Calculated properties

1. Si7C in Pmm2, -2.4% uniaxial strain along [100]: WC calculated E$_{g}$ 0.00 eV
2. CaMnCr4Se8 in F-43m, +1% uniaxial strain along [111], other dimensions held: PET-OMat-S (machine-learned potential) elastic strain energy 0.684 meV per atom, uniaxial stress (tension positive) 0.908 GPa
3. trigonal F6 Ga1 Na1 Sn1 in #149: DFT (r2SCAN) average volume per atom 14.3 Å³/atom
4. trigonal Au1 Ni1 Pd1 Sn2 in #156, ε$_{biax}$ = +1% in the (10-10) plane: MACE-MPA-0 (machine-learned potential) min. optical phonon freq. at Γ (imag. as negative) 54.48 cm-1
5. orthorhombic Cu1 Hf1 Pd1 Pt1 in #47: LDA (VWN) calculated E$_{g}$ 0.00 eV
6. trigonal Al3 Ni1 Ti2 in #156: DFT (r2SCAN) average volume per atom 15.3 Å³/atom
7. Zr2SbP in P63/mmc: hybrid DFT (HSE06) formation energy from the elements -1.32 eV atom⁻¹
8. tetragonal Al1 Be2 Cu1 S4 in #121: DFT (PBEsol) ε(0) 8.3
9. rhombohedral C6 Si5 Zr1 in #146: DFT (r2SCAN) hole effective mass (harmonic mean over directions) 1.007 mₑ
10. CaBiAsO6 in P312: MACE-MPA-0 (machine-learned potential) stiffness matrix element C44 39.44 GPa, VRH Poisson's ratio 0.299, polycrystalline longitudinal elastic wave velocity v$_{l}$ 5.395 km/s, aggregate shear-wave velocity V$_{S}$ 2.887 km/s, θ$_{D}$ from elastic constants 402.1 K
11. tetragonal As4 Si1 Sn1 Zn2 in #121, +1.6% (001) biaxial strain, out-of-plane dimension fixed: AM05 calculated E$_{g}$ 0.00 eV
12. monoclinic Cl2 Sn1 in #12: r2SCAN+rVV10 calculated E$_{g}$ 2.25 eV [lab value: Cl2 Sn1 (Pnma): band gap = 3.9 eV (300 K, diffuse reflectance)]
13. tetragonal Cs1 K1 Rb2 S2 in #115, +3.6% strain along [100], no Poisson relaxation: DFT (PBEsol) min. optical phonon freq. at Γ (imag. as negative) 42.29 cm-1, mean electronic dielectric constant ε$_{∞}$ 3.325, long-wavelength refractive index n$_{∞}$ averaged over polarisation directions 1.823
14. monoclinic Li2 P1 Rb1 S3 Se1 in #8: PET-OMat-S (machine-learned potential) formation energy from the elements -0.93 eV atom⁻¹
15. rhombohedral K1 Lu2 Nb1 O6 in #146: SOGGA mean electronic dielectric constant ε$_{∞}$ 4.285, long-wavelength refractive index n$_{∞}$ averaged over polarisation directions 2.070, optical birefringence (extraordinary minus ordinary) -0.059
16. monoclinic ordered Al$_{1.75}$In$_{0.25}$O$_{3}$ in #6: SevenNet-0 (machine-learned potential) (remark: without LO-TO splitting) highest Γ-point phonon frequency 846 cm-1
17. rhombohedral Pb5 Pt6 Sn1 in #155: MACE-MPA-0 (machine-learned potential) aggregate shear-wave velocity V$_{S}$ 1.398 km/s, θ$_{D}$ from elastic constants 165.6 K
18. orthorhombic Au3 W1 in #47: DFT (PBEsol) N(E) within ~0.2 eV of E$_{F}$ 0.573 states/eV per atom, average Fermi velocity 4.665 10⁵ m/s, polarization-averaged intraband plasma energy 5.186 eV, (ρλ)_avg over directions 11.05 10⁻¹⁶ Ω m²
19. orthorhombic O6 Ta2 Zn1 in #44: N12 (remark: doubtful) hole effective mass (harmonic mean over directions) 1.645 mₑ
20. tetragonal Au1 In1 Sn1 in #129: hybrid DFT (HSE06) calculated E$_{g}$ 0.00 eV
21. tetragonal Be1 C1 N2 in #119: evGW0@PBEsol calculated E$_{g}$ 6.36 eV
22. trigonal Cu2 Pt3 in #164: hybrid DFT (HSE06) formation energy from the elements -0.19 eV atom⁻¹
23. cubic Cu1 Mo6 Rh1 in #200: DFT (PBEsol) average volume per atom 14.7 Å³/atom
24. NbWSe4 in P2/m: rVV10 avg. NN distance at the Se site (3 neighbors) 2.613 Å